DFT results

LDA run on TaNbAsP (Imm2), (100) surface, 10.1 Å film (remark: doubtful: it includes the strain energy of another functional's geometry) finished: surface energy = 2.8 J/m²
r²SCAN run on (001) Ni₃Sn₂Sb₂ surface (C2/m, no. 12), 15.3-Å-thick slab (remark: doubtful: it includes the strain energy of another functional's geometry) finished: surface energy = 0.7 J/m²
r²SCAN run on Sc3B5P8 (Pm) finished: calculated band gap = 0.0 eV
EAM (force field) run on B2 MgAg (Pm-3m) finished: elastic constant C11 = 72.97 GPa, elastic constant C12 = 76.48 GPa, elastic constant C44 = 50.65 GPa [observed: C11 = 84 GPa (B2, single crystal, 298 K), C12 = 56.35 GPa (single crystal, 300 K, ultrasonic pulse-echo), C44 = 47.55 GPa (beta', single crystal, 300 K)]
PBE+D3(BJ) run on Li₄In₂AlAs (C2/m, no. 12) finished: calculated band gap = 0.0 eV
GGA-PBE run on CsCl-type CoSi (Pm3̄m, no. 221), Ru atom occupying a Co lattice site (Ru_Co), site fraction 1/16 finished: substitution energy = 0.0 eV
PW91 run on (112̄0) CuPt-ordered InP₀.₅As₀.₅ surface, 8.5-Å-thick slab finished: ionization potential = 5.1 eV
PBE+D3 run on AuCuSn2 (Pnnm), (010) surface, 10.9 Å film finished: surface energy = 0.9 J/m²
GGA-PBE run on (100) RuCoNiSi₆ surface (Imm2, no. 44), 7.6-Å-thick slab finished: work function = 4.8 eV
HSE run on (112̄0) alpha-GeTe surface (R3m, no. 160), 6.3-Å-thick slab finished: calculated band gap = 1.0 eV [observed: bulk GeTe (distorted rock salt, R3m): band gap = 0.6 eV]
PET-MAD-S 1.6 (machine-learned potential) run on rock-salt NbC (Fm-3m) finished: volume = 11 Å³ per atom [observed: volume = 11.16 Å³/atom (diffraction)]
GGA-PBEsol run on (010) MnP-type NiGe surface, 6.9-Å-thick slab finished: density of states within about 0.4 eV of the Fermi level = 0.520 states/eV per atom
GGA-PBEsol run on Ta₄Cr₃WN₈ (P6̄m2, no. 187) finished: net magnetic moment = 0.2 μB per atom
r²SCAN run on K2Sb2ZrS6 (P-3) finished: calculated widest gap near the Fermi level = 1.799 eV, calculated gap between filled and empty levels = 1.799 eV
SevenNet-l3i5 (machine-learned potential) run on BaSrF2Cl2 (Imma) finished: volume = 22 Å³ per atom
r²SCAN run on TiTaNbC3 (Imm2), (010) surface, 6.6 Å film finished: calculated band gap = 0.0 eV